Simulation summary

PET-MAD-S 1.6 (machine-learned potential) run on KCdSb in P4/nmm, #129, (001) plane strained biaxially by -3%, remaining dimensions unchanged finished: energy relative to the unstrained cell = 11.02 meV/atom, mean in-plane stress, positive in tension = -2.000 GPa
AM05 run on TiBiSc₂O₆ in R32, #155 finished: net magnetic moment = 0.00 μB per atom
DFT-PBEsol run on alpha-cristobalite GeO₂, [110] axis strained by +1%, remaining dimensions unchanged finished: theoretical smallest direct gap = 3.376 eV [measured: unstrained GeO2 (rutile, P42/mnm): band gap = 4.68 eV]
DFT-PBE run on KGdSeTe in R3m, +2.25% biaxial strain in the (0001) plane, other dimensions held finished: largest spin moment on one atom = 6.759 μB, energy relative to the unstrained cell = 7.405 meV/atom, mean in-plane stress, positive in tension = 1.585 GPa
RPBE run on 4H-Au in P63/mmc finished: volume = 18.8 Å³ per atom [measured: Au (Fm-3m): volume = 16.88 Å³/atom (293 K, diffraction)]
SevenNet-0 (machine-learned potential) run on Ba₂MgS₃ in P6̄, #174 finished: lowest optical phonon at the zone centre (negative if imaginary) = 62.25 cm⁻¹
PET-OMat-S (machine-learned potential) run on ordered RuGe₀.₅Si₀.₅ in Pmn2₁, #31 finished: formation energy = -0.38 eV per atom
PBE+U run on LiFeSb₂O₇ in C2, #5 finished: volume = 13.4 Å³ per atom